Q: What does PBE give for B2 AlRu?
A: The elastic stiffness constant C44 is 124.3 GPa, the Poisson's ratio (Voigt–Reuss–Hill average) is 0.276, the longitudinal acoustic velocity (polycrystalline average) is 6.663 km s⁻¹, the transverse sound velocity vt of the polycrystalline aggregate is 3.706 km s⁻¹ and the θD from elastic constants is 515.4 K.
Experimentally, AlRu (Pm-3m) has a Poisson's ratio of 0.28 (polycrystal, experimental column of Table 8).